DFT-PBEsol run on Nb2GaAl3 (space group R-3m) (remark: doubtful) finished: D(E) averaged from about 0.2 eV below to about 0.2 eV above EF = 0.598 states/eV per atom
HSE06+D3(BJ) run on Mo₃SnS₂Se₆ (space group P3m1) finished: calculated E_gap = 0.00 eV
DFT-r2SCAN run on FeCoAs (space group P4/nmm) finished: ΔHf = -0.02 eV atom⁻¹
DFT (LDA) run on argyrodite Li₆PO₅Br finished: CBM effective mass = 0.55 m₀
DFT-PBEsol run on CdIn4Se7 (space group C2/c) finished: volume per atom = 29.8 Å^3/atom
DFT-r2SCAN run on BaCoSn3 (space group I4mm) finished: calculated density = 7.244 g cm⁻³, mean nearest-neighbour (NN) spacing = 2.717 Å, lattice parameter a = 4.798 Å, cell parameter along the c axis = 11.00 Å, average distance from the Co site to its 5 nearest neighbors = 2.558 Å
DFT-PBEsol run on InS (indium monosulfide) (space group I4/mmm), at 0.5 GPa finished: volume per atom = 21.6 Å^3/atom; vs experimental value: InS (Pnnm) at ambient pressure: volume 23.29 Å³/atom (diffraction)
DFT-PBEsol run on IrU₂C₂ (space group I4/mmm) finished: calculated E_gap = 0.00 eV